DFT results

- Cd5HgS6 (space group P3m1), neutral Hg-on-Cd antisite (site 4 of 5), 36-atom cell: HSE06@PBE computed width of the largest electronic gap close to E_F 1.502 eV, computed occupied-unoccupied gap 1.502 eV
- AsF6Sb (space group #6), Ge replacing As (GeAs), 1 in 4: HSE06@PBE computed width of the largest electronic gap close to E_F 2.918 eV, computed occupied-unoccupied gap 1.556 eV, net spin magnetic moment per cell 1 μB, largest single-site spin moment (m_max) 0.269 μB
- Cu2InAlO4 (space group Pnnm), neutral In vacancy, 32-atom cell: HSE06+D3(BJ) computed width of the largest electronic gap close to E_F 0.753 eV, computed occupied-unoccupied gap 0.000 eV, net spin magnetic moment per cell 3 μB, largest single-site spin moment (m_max) 0.412 μB
- Ge3Si5 (space group #8), Al replacing Ge (AlGe) (site 3 of 3), 16.7% Al: DFT (LDA) computed width of the largest electronic gap close to E_F 0.275 eV, computed occupied-unoccupied gap 0.000 eV
- cubic O3SrTi: SCAN computed width of the largest electronic gap close to E_F 2.219 eV, computed occupied-unoccupied gap 2.219 eV [experimental value: band gap = 3.2 eV (powder, photoelectrochemical photocurrent spectrum)]
- cinnabar-type HgO, under -0.75% of biaxial strain in the (0001) plane: DFT (LDA) computed width of the largest electronic gap close to E_F 1.139 eV, computed occupied-unoccupied gap 1.139 eV [experimental value: unstrained HgO (Pnma): band gap = 1.9 eV (powder)]
- Al4AsP3 (space group P-43m): PBE0@PBE computed width of the largest electronic gap close to E_F 2.606 eV, computed occupied-unoccupied gap 2.606 eV
- Pb2STe (space group #166): DFT-r2SCAN computed width of the largest electronic gap close to E_F 0.757 eV, computed occupied-unoccupied gap 0.757 eV
- calcite-type BInO3, neutral In vacancy (VIn), 40-atom cell: TPSS computed width of the largest electronic gap close to E_F 2.941 eV, computed occupied-unoccupied gap 0.000 eV [experimental value: undoped BInO3 (R-3c): band gap = 5.4 eV (powder)]
- calcite-type BGaO3 (space group #167), Cd replacing Ga (CdGa), 1 in 8: DFT-PBEsol computed width of the largest electronic gap close to E_F 3.850 eV, computed occupied-unoccupied gap 0.000 eV
- S3SeSn2 (space group #8): HSE06@PBE computed width of the largest electronic gap close to E_F 1.796 eV, computed occupied-unoccupied gap 1.796 eV
- CdS2SeZn2 (space group #44), neutral Cd-on-Zn antisite (CdZn) (next to 4 S), 30-atom cell: HSE06@PBE computed width of the largest electronic gap close to E_F 2.237 eV, computed occupied-unoccupied gap 2.237 eV
- Hf3S4Se2, Zr replacing Hf (ZrHf) (next to 5 S and 1 Se) in a sheet, 1 in 9: revPBE computed width of the largest electronic gap close to E_F 0.801 eV, computed occupied-unoccupied gap 0.801 eV
- LuNaSSe (space group I41md), neutral S vacancy, 32-atom cell: DFT-r2SCAN computed width of the largest electronic gap close to E_F 1.719 eV, computed occupied-unoccupied gap 0.220 eV
- HfZrO4 (space group I41/a), neutral Zr-on-Hf antisite, 24-atom cell: HSE06@PBE computed width of the largest electronic gap close to E_F 6.212 eV, computed occupied-unoccupied gap 6.212 eV
- MgSSeZn (space group #156), neutral Se vacancy (VSe) (site 4 of 4), 48-atom cell: PBE0@PBE computed width of the largest electronic gap close to E_F 2.991 eV, computed occupied-unoccupied gap 2.991 eV
- Pb2SSe (space group #166): HSE06@PBE computed width of the largest electronic gap close to E_F 0.980 eV, computed occupied-unoccupied gap 0.980 eV [experimental value: PbS0.5Se0.5 (alloy, Fm-3m): band gap = 0.33 eV (300 K)]
- BaO6SrTi2 (space group #160): DFT-HSE06 computed width of the largest electronic gap close to E_F 3.508 eV, computed occupied-unoccupied gap 3.508 eV [experimental value: BaO6SrTi2 (alloy, Pm-3m): band gap = 3.46 eV (film, optical absorption edge)]
- GeO8Si2Sn (space group #35), neutral Sn-on-Si antisite (SnSi) (site 1 of 2), 24-atom cell: DFT-PBE computed width of the largest electronic gap close to E_F 2.659 eV, computed occupied-unoccupied gap 2.659 eV
- rock-salt PbSe (space group Fm-3m), Cl substituting for Se, 1 in 16: DFT-r2SCAN computed width of the largest electronic gap close to E_F 0.425 eV, computed occupied-unoccupied gap 0.000 eV [experimental value: undoped PbSe (Fm-3m): band gap = 0.27 eV (powder, diffuse reflectance)]
- GeO8SiSn2 (space group #10): HSEsol computed width of the largest electronic gap close to E_F 3.276 eV, computed occupied-unoccupied gap 3.276 eV
- Mo3Te8W (space group #25), I replacing Te (ITe) (site 3 of 4), 1 in 16: DFT (LDA) computed width of the largest electronic gap close to E_F 0.506 eV, computed occupied-unoccupied gap 0.000 eV
- N8Si3Ti3 (space group #174): PBE0 computed width of the largest electronic gap close to E_F 3.930 eV, computed occupied-unoccupied gap 3.930 eV
- Se2Sn, Bi replacing Sn (BiSn) in a sheet, 8.33% Bi: DFT (LDA) computed width of the largest electronic gap close to E_F 0.556 eV, computed occupied-unoccupied gap 0.000 eV